DFT results

Q: What does PBEsol give for w-BN in P63mc, #186 ((0001) biaxial strain, ε = -1.5%)?
A: The min. optical phonon freq. at Γ (imag. as negative) is 472.2 cm⁻¹ and the orientationally averaged electronic relative permittivity ε_r,∞ is 4.561.
Measurements on unstrained BN (cubic, F-43m) find an electronic permittivity of 4.5 (300 K).

Q: What does PBEsol give for Sc2O3 in R-3c (on the lattice of Ga2O3)?
A: The min. optical phonon freq. at Γ (imag. as negative) is 197.9 cm⁻¹, the orientationally averaged electronic relative permittivity ε_r,∞ is 4.889, the long-wavelength refractive index n_∞ averaged over polarisation directions is 2.211 and the birefringence (n_e − n_o) is -0.090.
Experimentally, unstrained Sc2O3 (Ia-3) has an electronic permittivity of 4 (square of refractive index) and a refractive index of 1.9943 (single crystal, at 589.3 nm, small-prism refractometry).

Task: estimate the LDA result for rock-salt TiN ((001) biaxial strain, ε = +1.5%).
Answer: min. optical phonon freq. at Γ (imag. as negative) 507.5 cm⁻¹

Q: What does SevenNet-l3i5 (machine-learned potential) give for ZrGeO4 in Cmmm, #65?
A: The min. optical phonon freq. at Γ (imag. as negative) is 139.4 cm⁻¹.

Q: What does PBE give for L12 Fe3Ga?
A: The min. optical phonon freq. at Γ (imag. as negative) is 185.2 cm⁻¹.

Task: estimate the r2SCAN+rVV10 result for Li2SnN2 in P-3m1, #164.
Answer: min. optical phonon freq. at Γ (imag. as negative) 264.7 cm⁻¹

Task: estimate the PBE result for Cs2PtC2 in P-3m1, #164.
Answer: min. optical phonon freq. at Γ (imag. as negative) 25.11 cm⁻¹

Q: What does MACE-MPA-0 (machine-learned potential) give for BaTiO2Te in I4mm?
A: The min. optical phonon freq. at Γ (imag. as negative) is -205.4 cm⁻¹.

Q: What does Stillinger-Weber (force field) give for ordered Cd0.5Zn0.5Se in R3m, #160?
A: The min. optical phonon freq. at Γ (imag. as negative) is 73.71 cm⁻¹.

Q: What does PET-OMAD-S (machine-learned potential) give for a sheet of WTeS?
A: The min. optical phonon freq. at Γ (imag. as negative) is 90.21 cm⁻¹.

Task: estimate the PBE result for GaAl2N3 in P3m1.
Answer: min. optical phonon freq. at Γ (imag. as negative) 146.2 cm⁻¹ and orientationally averaged electronic relative permittivity ε_r,∞ 5.021

Q: What does PET-MAD-S 1.6 (machine-learned potential) give for Ca3Hf3Pb2C2 in P-4m2, #115?
A: The min. optical phonon freq. at Γ (imag. as negative) is -111.3 cm⁻¹.